{"formula": "ordered ScNbSn0.5Ge0.5", "sg": "#74", "xc": "rev-vdW-DF2", "remark": "doubtful: it includes the strain energy of another functional's geometry", "mixing enthalpy with respect to P4/nmm ScNbGe and P4/nmm ScNbSn [meV atom⁻¹]": 23.69}
{"formula": "LaCo2Ge2", "sg": "I4/mmm", "xc": "DFT (LDA)", "mean atomic volume [A^3/atom]": 16.2}
{"formula": "ordered Mg0.25Cd0.25Hg0.5S", "sg": "#6", "xc": "DFT (PBEsol)", "longitudinal sound velocity vl (polycrystalline) [km/s]": 3.787, "polycrystalline transverse sound velocity [km/s]": 1.702, "θD from elastic constants [K]": 196.9}
{"formula": "Rh6ZnGaSn4", "sg": "#191", "case": "at the lattice parameters of Co6ZnGaSn4", "xc": "DFT (r2SCAN)", "calculated band gap [eV]": 0.00}
{"formula": "AlSiCN", "sg": "#156", "xc": "sX-LDA", "calculated band gap [eV]": 4.10}
{"formula": "NaK2I3", "sg": "I4/mmm", "xc": "DFT (PBEsol)", "θD from elastic constants [K]": 137.8}
{"formula": "Cs2PdS2", "sg": "#71", "xc": "hybrid DFT (HSE06)", "calculated direct band gap [eV]": 2.632}
{"formula": "BaNiZnCl6", "sg": "P312", "xc": "hybrid DFT (HSE06)", "calculated band gap [eV]": 4.53}
{"formula": "CrGa2S4", "sg": "#164", "case": "under biaxial strain of +0.75% in the (0001) plane", "xc": "hybrid DFT (HSE06)", "magnetic moment per atom [μB/atom]": 0.57}
{"formula": "MgLa2", "sg": "#63", "case": "under biaxial strain of -1% in the (001) plane", "xc": "r2SCAN+D3(BJ)", "density of states within about 0.2 eV of the Fermi energy [states/eV per atom]": 1.091}
{"formula": "Mo2WMn6Pt3", "sg": "#12", "xc": "MACE-MPA-0 (machine-learned potential)", "bulk modulus K [GPa]": 176}
{"formula": "rhombohedral Al4C3", "sg": "R-3m", "case": "+3% uniaxial strain along [11-20]", "experiment": "unstrained Al4C3 (R-3m): band gap = 2.3 eV (single crystal, optical absorption)", "xc": "RS-DDH", "calculated band gap [eV]": 1.71}
{"formula": "ordered AlP0.2Sb0.8", "sg": "#160", "case": "P = 1.5 GPa", "xc": "DFT (PBEsol)", "mean atomic volume [A^3/atom]": 26.8}
{"formula": "BeZnS2", "sg": "#156", "case": "-3% uniaxial deformation along [1-100], cell otherwise fixed", "xc": "DFT (PBEsol)", "E_strained − E_unstrained [meV atom⁻¹]": 7.581, "uniaxial stress (+ tensile, − compressive) [GPa]": -4.522}
{"formula": "HfSn2GeO8", "sg": "#47", "xc": "DFT (PBEsol)", "remark": "without LO-TO splitting", "highest optical phonon frequency at Γ [1/cm]": 816}
{"formula": "Ni3PdSi8", "sg": "#221", "xc": "MS0", "calculated band gap [eV]": 0.00}